Computed values

At the r2SCAN level, Pd6Au2O9 in C2/c shows a net magnetic moment μ of 0.00 μB per atom. According to r2SCAN+rVV10, monoclinic Cs2CdGeSe4 in C2/c has a heat of formation of -0.99 eV/atom. At the r2SCAN+rVV10 level, tetragonal Ga2GeTe4 in I4 shows a calculated Kane energy at the minimum direct band gap of 0.00 eV. According to r2SCAN, V6PtZn in Pm-3 has an elastic shear modulus of 97 GPa and a Young's modulus of elasticity of 245 GPa. According to r2SCAN+rVV10, Na5Sn2Bi in P4/mmm has a width of the transparency window above the lowest plasmon of 0.00 eV, a hyperbolic window width ΔE of 0.00 eV, a CIE 1976 a,b chroma of 17, a CIE L* of 76, a red–green coordinate a* of -4 and a CIELAB b* of 16. According to r2SCAN+U, the (01-12) facet of rhombohedral WMoO3 in R3c has a surface energy γ of 1.57 J m⁻². According to r2SCAN, hexagonal Sn3W2O9 in P63/m has an elastic shear modulus of 12 GPa and a Young's modulus of elasticity of 31 GPa. At the HSE06 level, tetragonal IrZnAl in I4mm shows a crystal density of 11.46 g cm⁻³ and an E_compound − E_competing phases of 185 meV atom⁻¹. At the r2SCAN level, CsSnBi in Imm2 shows a crystal density of 5.80 g cm⁻³, an E_compound − E_competing phases of -2 meV atom⁻¹ and a cohesive energy E_c of 2.45 eV/atom. At the HSE06 level, cubic Sc2Pt2BiSb in F-43m shows a heat of formation of -1.25 eV/atom. According to r2SCAN, cubic Sr12Nd4O15 in Im-3m has a smallest principal plasma frequency ħω_p of 3.62 eV, an intermediate-to-maximum principal plasma frequency ratio of 1, a solar absorptance of a flat surface of 60 %, a daylight transmittance at a film thickness of 200 nm of 1 %, a −ε′/ε″ (555 nm) of 0.19 and an optical reflectivity at a wavelength of 555 nm of 28 %. According to r2SCAN, Rh2O3(II) has an average volume per atom of 10.2 A^3/atom. According to r2SCAN, monoclinic Pb3BiNiNb3O13 in Pc has an average volume per atom of 14.1 A^3/atom. At the a photodiode's simulation (drift-diffusion, with HSE06's gap and AMSET on r2SCAN's bands) level, triclinic ordered GeSe0.875S0.125 in P-1 shows a photodiode 3 dB bandwidth of 2.19 GHz, an efficiency-bandwidth product of 1.45 GHz, a saturation current density J_sat of 777.4 A/cm² and a quantum efficiency under 670 nm illumination of 66 %. At the HSE06 level, rhombohedral Mg4ZnSeS4 in R3m shows a calculated E_gap of 3.25 eV. According to r2SCAN, rhombohedral Sc6IrO12 in R-3 has a phonon MFP at 50% of cumulative κ_L at room temperature from the Boltzmann transport equation with r2SCAN of 51.8 nm, a Γ_4ph/Γ_total of heat-carrying phonons at room temperature (r2SCAN, BTE) of 15.5 % and a phonon thermal conductivity divided by linear expansion coefficient at room temperature from r2SCAN of 0.93 MW/m. At the r2SCAN level, rhombohedral GaAl(BO3)2 in R-3 (temperature: 300) shows a LTC in the direction of easiest heat flow at room temperature from the phonon Boltzmann equation at the r2SCAN level of 21.37 W/mK, a Tr(κ_L)/3 of the isotopically pure material at room temperature (BTE, r2SCAN functional) of 21.18 W/mK, a Γ_4ph/Γ_total of heat-carrying phonons at room temperature (r2SCAN, BTE) of 2.8 %, a phonon MFP at 50% of cumulative κ_L at room temperature from the Boltzmann transport equation with r2SCAN of 53.9 nm, a lattice thermal conductivity along the a axis at room temperature from the Boltzmann transport equation with r2SCAN of 21.37 W/mK and a κ_lat,b (300 K, BTE, r2SCAN) of 21.37 W/mK. At the r2SCAN level, the (100) surface of Nb7N8 in Fm-3m shows a surface energy γ of 1.26 J m⁻². At the HSE06+D3 level, ZnGa2GeAs4 in I-42m shows an average volume per atom of 21.9 A^3/atom. According to perturbation theory (r2SCAN), stannite-type Cu2ZnSiTe4 (temperature: 600, bands: hse06, carriers: electrons, doping: 19) has an ε_∞ (AMSET input) of 11.2. According to r2SCAN, the (001) surface of Sr4Bi2O in I4/mmm has an ionisation energy of 3.39 eV. According to r2SCAN+U, cubic Cs3CoO4 in P213 has a crystal density of 4.80 g cm⁻³ and an E_compound − E_competing phases of 58 meV atom⁻¹. At the r2SCAN level, the (101) facet of orthorhombic Sr2Al3 in Fdd2 shows a surface energy γ of 0.74 J m⁻². According to r2SCAN+U+rVV10, delafossite CuFeO2 in R-3m has a net magnetic moment μ of 0.00 μB per atom. Experiment gives CuFeO2 (R-3m) a saturation moment per atom of 1.25 μB (delafossite, rhombohedral, powder, in a saturating field, 8 K, pulsed-field magnetization).